Crystal, Space group, System, Theory, Remark, Highest Γ-point phonon frequency [cm⁻¹], lab value
HfNb3Si2C6, "P3m1, No. 156", -, MACE-MPA-0 (machine-learned potential), without LO-TO splitting, 561, -
Sr2NbO4, I4/mmm, -1% uniaxial strain along [110], MACE-MPA-0 (machine-learned potential), without LO-TO splitting, 568, -
LaIrAl6, "P4/mmm, No. 123", -, PBEsol, without LO-TO splitting, 427, -
CaAg3Ga2, Cmmm, -, HISS, without LO-TO splitting, 218, -
TaW2Mo5, I4/mmm, -, PET-OMAD-S (machine-learned potential), without LO-TO splitting, 255, -
Cu2Ga2Se3Te, "C2, No. 5", -, SevenNet-l3i5 (machine-learned potential), without LO-TO splitting, 225, -
CsCl-type CoSi, Pm-3m, -, PET-OMat-S (machine-learned potential), without LO-TO splitting, 265, "CoSi (B20 cubic, P213): highest zone-centre phonon = 423.4 cm⁻¹ (single crystal, 40 K, inelastic neutron scattering)"
Cu2CrS4, "P-42m, No. 111", -, LDA, without LO-TO splitting, 490, -
Mg4IrCu, "I422, No. 97", pressure: 5 GPa, HISS, without LO-TO splitting, 330, -
Ni3Al2Bi, P-6m2, -, r2SCAN, without LO-TO splitting, 311, -
Zr3PdZn2, "P4/mmm, No. 123", -, PBEsol, without LO-TO splitting, 192, -
rock-salt thallium chloride, "Fm-3m, No. 225", -, PBEsol, without LO-TO splitting, 77, TlCl (Pm-3m): zone-centre TO phonon = 63 cm⁻¹ (infrared reflectivity oscillator fit)
Al4SiC4, "P63mc, No. 186", -, PBE0, without LO-TO splitting, 930, -
TaAu5, "C2/m, No. 12", -, r2SCAN, without LO-TO splitting, 156, -
SrMoSe4, "I41/a, No. 88", -, r²SCAN+D3(BJ)-ATM, without LO-TO splitting, 355, -
PbReF6, "R-3, No. 148", -, MACE-MPA-0 (machine-learned potential), without LO-TO splitting, 578, -